Computed values

We ran DFT-HSE06 on tetragonal InCs₂Cl₅ [P4/mmm, No. 123] and found that its cell parameter a is 7.572 Å, its lattice parameter c is 5.208 Å, its calculated density is 3.103 g/cm^3, its average distance from each atom to its closest neighbor is 2.816 Å, its shortest In–neighbor distance in the first coordination shell is 2.489 Å and its longest In bond length in the first coordination shell is 2.604 Å. We ran DFT-r2SCAN on TiVGe2 [Pmm2] (+1.5% biaxial strain in the (100) plane) and found that its cell parameter a is 2.873 Å, its b lattice parameter is 4.163 Å, its lattice parameter c is 5.118 Å, its calculated density is 6.620 g/cm^3, its average distance from each atom to its closest neighbor is 2.666 Å and its shortest V–neighbor distance in the first coordination shell is 2.655 Å. When monoclinic ordered InP₀.₆As₀.₄ [C2, No. 5] is calculated with DFT-r2SCAN, the cell parameter a is 13.38 Å, the b lattice parameter is 5.986 Å, the lattice parameter c is 9.462 Å, the calculated density is 5.060 g/cm^3, the average distance from each atom to its closest neighbor is 2.576 Å and the conventional unit-cell parameter β is 135.0 degrees. When orthorhombic MoCu₂Se₄ [Fmm2, No. 42] is calculated with r2SCAN+rVV10, the cell parameter a is 7.793 Å, the b lattice parameter is 7.797 Å, the lattice parameter c is 10.73 Å, the calculated density is 5.489 g/cm^3 and the average distance from each atom to its closest neighbor is 2.376 Å. We ran DFT-PBEsol on orthorhombic FeNi₃ [Pmmn, No. 59] (under biaxial strain of -2% in the (001) plane) and found that its cell parameter a is 3.917 Å, its b lattice parameter is 4.840 Å, its lattice parameter c is 4.364 Å, its calculated density is 9.309 g/cm^3, its average distance from each atom to its closest neighbor is 2.411 Å and its shortest Ni–neighbor distance in the first coordination shell is 2.405 Å. When cubic GaSe [Fm3̄m, No. 225] is calculated with DFT-r2SCAN, the cell parameter a is 5.475 Å, the calculated density is 6.019 g/cm^3 and the average distance from each atom to its closest neighbor is 2.737 Å. Experimentally, GaSe (hexagonal, P63/mmc) has a density of 5.03 g/cm³. When tetragonal NiSiP₂ [P4̄m2, No. 115] is calculated with DFT-r2SCAN, the cell parameter a is 3.472 Å, the lattice parameter c is 5.519 Å, the calculated density is 3.712 g/cm^3, the average distance from each atom to its closest neighbor is 2.205 Å, the shortest Ni–neighbor distance in the first coordination shell is 2.191 Å and the longest Ni bond length in the first coordination shell is 2.191 Å. We ran DFT-PBEsol on Ga2Al4AsBi5 [P3m1] (-2% biaxial strain in the (11-20) plane) and found that its cell parameter a is 4.364 Å, its lattice parameter c is 21.12 Å, its calculated density is 6.405 g/cm^3, its average distance from each atom to its closest neighbor is 2.640 Å, its shortest As–neighbor distance in the first coordination shell is 2.453 Å and its longest As bond length in the first coordination shell is 2.622 Å. When orthorhombic ZnNi₂Sc₂ [Immm, No. 71] (under an applied pressure of 2 GPa) is calculated with DFT-r2SCAN, the cell parameter a is 4.060 Å, the b lattice parameter is 5.123 Å, the lattice parameter c is 7.421 Å, the calculated density is 5.867 g/cm^3, the average distance from each atom to its closest neighbor is 2.467 Å and the shortest Ni–neighbor distance in the first coordination shell is 2.337 Å. We ran DFT-r2SCAN on HgIn4Sb4Se [R3m] (+1.6% uniaxial strain along [11-20]) and found that its cell parameter a is 4.608 Å, its lattice parameter c is 55.67 Å, its calculated density is 5.901 g/cm^3, its average distance from each atom to its closest neighbor is 2.770 Å, its shortest Se–neighbor distance in the first coordination shell is 2.617 Å and its longest Se bond length in the first coordination shell is 2.844 Å. When hexagonal ZnV₄C₂As [P6̄m2, No. 187] is calculated with DFT-r2SCAN, the cell parameter a is 3.012 Å, the lattice parameter c is 12.05 Å, the calculated density is 6.455 g/cm^3, the average distance from each atom to its closest neighbor is 2.175 Å, the shortest Zn–neighbor distance in the first coordination shell is 2.736 Å and the longest Zn bond length in the first coordination shell is 3.012 Å. When SrMg2InGe [I4mm] (at 1.5 GPa) is calculated with DFT-r2SCAN, the cell parameter a is 4.524 Å, the lattice parameter c is 12.04 Å, the calculated density is 4.363 g/cm^3, the average distance from each atom to its closest neighbor is 2.858 Å, the shortest Mg–neighbor distance in the first coordination shell is 2.748 Å and the longest Mg bond length in the first coordination shell is 3.199 Å. When triclinic C₁₄H₁₄B₂N₂O₁₂Pt [P1̄, No. 2] (under an applied pressure of 4.5 GPa) is calculated with r2SCAN+D3(BJ), the cell parameter a is 3.269 Å, the b lattice parameter is 9.740 Å, the lattice parameter c is 12.09 Å, the calculated density is 2.768 g/cm^3, the average distance from each atom to its closest neighbor is 1.147 Å and the shortest C–neighbor distance in the first coordination shell is 1.075 Å. When tetragonal ordered Sn₀.₈Ge₀.₂Te [I4, No. 79] (under biaxial strain of +2% in the (001) plane) is calculated with DFT-r2SCAN, the cell parameter a is 10.16 Å, the lattice parameter c is 6.374 Å, the calculated density is 5.984 g/cm^3, the average distance from each atom to its closest neighbor is 2.954 Å, the shortest Te–neighbor distance in the first coordination shell is 2.758 Å and the longest Te bond length in the first coordination shell is 3.616 Å. We ran DFT-PBEsol on MnAu5 [Pmmn] (+2.4% biaxial strain in the (100) plane) and found that its cell parameter a is 3.735 Å, its b lattice parameter is 8.977 Å, its lattice parameter c is 5.983 Å, its calculated density is 17.21 g/cm^3, its average distance from each atom to its closest neighbor is 2.787 Å and its shortest Mn–neighbor distance in the first coordination shell is 2.778 Å. When tetragonal Co₁₀Cu₂MoW₃ [P4/mmm, No. 123] (under an applied pressure of 5 GPa) is calculated with DFT-r2SCAN, the cell parameter a is 5.148 Å, the lattice parameter c is 6.893 Å, the calculated density is 12.40 g/cm^3, the average distance from each atom to its closest neighbor is 2.502 Å, the shortest Co–neighbor distance in the first coordination shell is 2.498 Å and the longest Co bond length in the first coordination shell is 2.577 Å. When orthorhombic In₂Au₅Cu [Pmm2, No. 25] is calculated with DFT-r2SCAN, the cell parameter a is 4.628 Å, the b lattice parameter is 6.008 Å, the lattice parameter c is 5.118 Å, the calculated density is 14.91 g/cm^3, the average distance from each atom to its closest neighbor is 2.847 Å and the shortest In–neighbor distance in the first coordination shell is 2.853 Å. We ran DFT-r2SCAN on rhombohedral Al₆Ge₅ [R3̄c, No. 167] and found that its cell parameter a is 11.45 Å, its lattice parameter c is 11.65 Å, its calculated density is 3.954 g/cm^3 and its average distance from each atom to its closest neighbor is 2.508 Å. We ran DFT-r2SCAN on orthorhombic CuSrSe₂ [Cmcm, No. 63] and found that its cell parameter a is 4.286 Å, its b lattice parameter is 20.44 Å, its lattice parameter c is 4.793 Å, its calculated density is 4.889 g/cm^3, its average distance from each atom to its closest neighbor is 2.541 Å and its shortest Cu–neighbor distance in the first coordination shell is 2.337 Å. We ran DFT-r2SCAN on monoclinic Co₇V₃ [C2/m, No. 12] (under biaxial strain of +1% in the (100) plane) and found that its cell parameter a is 12.66 Å, its b lattice parameter is 3.532 Å, its lattice parameter c is 4.990 Å, its calculated density is 8.640 g/cm^3, its average distance from each atom to its closest neighbor is 2.423 Å and its shortest V–neighbor distance in the first coordination shell is 2.381 Å. When hexagonal PbAuLa [P6₃mc, No. 186] is calculated with DFT-r2SCAN, the cell parameter a is 4.875 Å, the lattice parameter c is 7.972 Å, the calculated density is 10.99 g/cm^3, the average distance from each atom to its closest neighbor is 3.000 Å, the shortest Au–neighbor distance in the first coordination shell is 2.919 Å and the longest Au bond length in the first coordination shell is 3.215 Å. We ran DFT-HSE06 on monoclinic B₂SbAs [Cm, No. 8] and found that its cell parameter a is 13.15 Å, its b lattice parameter is 3.522 Å, its lattice parameter c is 8.446 Å, its calculated density is 5.785 g/cm^3, its average distance from each atom to its closest neighbor is 2.117 Å and its conventional unit-cell parameter β is 106.0 degrees. We ran DFT-PBEsol on tetragonal Sn₂Pb₂SSe₃ [P4mm, No. 99] and found that its cell parameter a is 4.227 Å, its lattice parameter c is 11.96 Å, its calculated density is 7.157 g/cm^3 and its average distance from each atom to its closest neighbor is 2.938 Å. We ran DFT-HSE06 on orthorhombic ordered Mg₀.₂₅Cd₀.₇₅Te [Fmm2, No. 42] and found that its cell parameter a is 9.241 Å, its b lattice parameter is 9.242 Å, its lattice parameter c is 13.07 Å, its calculated density is 5.187 g/cm^3 and its average distance from each atom to its closest neighbor is 2.813 Å. When Cd2SnPbPAs3 [P1] (+2% biaxial strain in the (001) plane) is calculated with DFT-PBEsol, the cell parameter a is 6.190 Å, the b lattice parameter is 6.231 Å, the lattice parameter c is 7.333 Å, the calculated density is 5.893 g/cm^3, the average distance from each atom to its closest neighbor is 2.596 Å and the shortest Sn–neighbor distance in the first coordination shell is 2.545 Å. We ran HSE06+D3 on C12H12Br2Cl2CuN2 [P-1] (+1.5% biaxial strain in the (001) plane) and found that its cell parameter a is 6.280 Å, its b lattice parameter is 7.488 Å, its lattice parameter c is 9.504 Å, its calculated density is 2.050 g/cm^3, its average distance from each atom to its closest neighbor is 1.293 Å and its shortest H–neighbor distance in the first coordination shell is 1.084 Å. Measurements on C12H12Br2Cl2CuN2 (P-1) find a = 6.095, b = 7.472, c = 9.565 Å (single crystal, 111 K, single-crystal X-ray diffraction, on the paper's own axes). We ran DFT-HSE06 on MgPbSnTe3 [P3m1] (-3% uniaxial strain along [0001]) and found that its cell parameter a is 4.482 Å, its lattice parameter c is 10.57 Å, its calculated density is 6.619 g/cm^3, its average distance from each atom to its closest neighbor is 3.088 Å, its shortest Pb–neighbor distance in the first coordination shell is 3.203 Å and its longest Pb bond length in the first coordination shell is 3.250 Å. When trigonal SnTaHfSe₆ [P3m1, No. 156] is calculated with r2SCAN+D3(BJ), the cell parameter a is 3.690 Å, the lattice parameter c is 18.66 Å, the calculated density is 7.186 g/cm^3 and the average distance from each atom to its closest neighbor is 2.653 Å. We ran DFT-r2SCAN on monoclinic GaInPAs [Pm, No. 6] and found that its cell parameter a is 7.106 Å, its b lattice parameter is 4.072 Å, its lattice parameter c is 10.03 Å, its calculated density is 4.989 g/cm^3, its average distance from each atom to its closest neighbor is 2.456 Å and its conventional unit-cell parameter β is 90.45 degrees. When rhombohedral Hg₄Cd₃Se₂Te₅ [R3m, No. 160] is calculated with DFT-r2SCAN, the cell parameter a is 4.566 Å, the lattice parameter c is 78.10 Å, the calculated density is 6.837 g/cm^3 and the average distance from each atom to its closest neighbor is 2.769 Å. When tetragonal Sn₃GeSi₂ [I4̄m2, No. 119] is calculated with DFT-HSE06, the cell parameter a is 4.273 Å, the lattice parameter c is 18.13 Å, the calculated density is 4.865 g/cm^3 and the average distance from each atom to its closest neighbor is 2.611 Å. We ran r2SCAN+D3(BJ) on orthorhombic Ga₂B₄N₃As₃ [Amm2, No. 38] and found that its cell parameter a is 6.843 Å, its b lattice parameter is 3.179 Å, its lattice parameter c is 16.57 Å, its calculated density is 4.140 g/cm^3 and its average distance from each atom to its closest neighbor is 1.707 Å.